{"formula": "orthorhombic Ta2CuCo3Ni2 intermetallic", "sg": "Cmmm", "xc": "DFT-r2SCAN", "volume [Å³ per atom]": 12}
{"formula": "pyrite-type iridium oxide", "xc": "HSE12+SOC", "volume [Å³ per atom]": 10, "experimental value": "IrO2 (P42/mnm): volume 10.68 Å³/atom (diffraction)"}
{"formula": "AgAu5P", "sg": "P4/mmm", "xc": "PET-OMat-S (machine-learned potential)", "volume [Å³ per atom]": 18}
{"formula": "rhombohedral graphite (carbon)", "case": "uniaxially strained by +1% along [11-20]", "xc": "rev-vdW-DF2", "volume [Å³ per atom]": 9, "experimental value": "unstrained C (R-3m): volume 8.74 Å³/atom (diffraction)"}
{"formula": "KZnCdBO3Cl2", "sg": "R3", "case": "at 0.5 GPa", "xc": "DFT-PBEsol", "volume [Å³ per atom]": 22}
{"formula": "trigonal In4NAsSb2", "sg": "P3m1", "xc": "DFT-r2SCAN", "volume [Å³ per atom]": 28}
{"formula": "monoclinic W2ReSSe5", "sg": "Cm", "case": "biaxially strained by -3% in the (001) plane", "xc": "rev-vdW-DF2", "volume [Å³ per atom]": 19}
{"formula": "V5MnSi2", "sg": "P-4m2", "case": "-0.75% uniaxial strain along [001]", "xc": "PET-MAD-S 1.6 (machine-learned potential)", "volume [Å³ per atom]": 12}
{"formula": "Pb3Ge2Sn", "sg": "I-4m2", "case": "-1.5% biaxial strain in the (001) plane", "xc": "DFT-PBEsol", "volume [Å³ per atom]": 33}
{"formula": "hexagonal LuNi5 intermetallic", "sg": "P6/mmm", "xc": "DFT-PBEsol", "volume [Å³ per atom]": 13, "experimental value": "volume 13.39 Å³/atom (diffraction)"}
{"formula": "monoclinic indium titanium tin oxide (In3TiSn2O6)", "sg": "C2/c", "xc": "DFT-r2SCAN", "volume [Å³ per atom]": 15}
{"formula": "triclinic Ta2Ga3 intermetallic", "sg": "P-1", "xc": "DFT-PBEsol", "remark": "doubtful: it relaxed to a cell whose proportions differ from the given one's by over 8%", "volume [Å³ per atom]": 16}
{"formula": "orthorhombic lanthanum niobium oxide (La3NbO7)", "sg": "Cmcm", "xc": "DFT-r2SCAN", "volume [Å³ per atom]": 15, "experimental value": "volume 15.01 Å³/atom (diffraction)"}
{"formula": "Heusler MnCo2Sn", "xc": "MACE-MPA-0 (machine-learned potential)", "volume [Å³ per atom]": 13, "experimental value": "volume 13.57 Å³/atom (diffraction)"}
{"formula": "Hg4S3Se", "sg": "P-4m2", "xc": "MACE-MPA-0 (machine-learned potential)", "volume [Å³ per atom]": 28}
{"formula": "tetragonal barium rhodium boride (BaRh2B2)", "sg": "I4/mmm", "xc": "DFT-PBEsol", "volume [Å³ per atom]": 17, "experimental value": "volume 17.24 Å³/atom (diffraction)"}
{"formula": "B19 WIr", "sg": "Pmma", "case": "+2.4% uniaxial strain along [001]", "xc": "DFT-PBEsol", "volume [Å³ per atom]": 15, "experimental value": "unstrained WIr (Pmma): volume 14.78 Å³/atom (diffraction)"}
{"formula": "orthorhombic strontium scandate", "sg": "Ama2", "xc": "DFT-HSE06", "volume [Å³ per atom]": 17}
{"formula": "laitakarite (Bi4Se3)", "sg": "R-3m", "xc": "CHGNet 0.3.0+D3(BJ) (machine-learned potential)", "volume [Å³ per atom]": 30, "experimental value": "volume 30.08 Å³/atom (diffraction)"}
{"formula": "tetragonal Sc2PtCu2 intermetallic", "sg": "I4/mmm", "case": "uniaxially strained by -1.6% along [110]", "xc": "PET-OMat-S (machine-learned potential)", "volume [Å³ per atom]": 16}
{"formula": "tellurite (tellurium dioxide)", "case": "at 4 GPa", "xc": "PET-OMat-S+D3(BJ) (machine-learned potential)", "volume [Å³ per atom]": 14, "experimental value": "TeO2 (Pbca) at ambient pressure: volume 15.36 Å³/atom (diffraction)"}
{"formula": "tetragonal iron cobalt arsenide (Fe4CoAs4)", "sg": "I4/m", "xc": "DFT-r2SCAN", "volume [Å³ per atom]": 13}
{"formula": "tetragonal AlTaNi2 intermetallic", "sg": "P4/mmm", "xc": "DFT-r2SCAN", "volume [Å³ per atom]": 13}
{"formula": "monoclinic CH5NO2", "sg": "Pc", "case": "at 2 GPa", "xc": "vdW-DF2", "volume [Å³ per atom]": 8}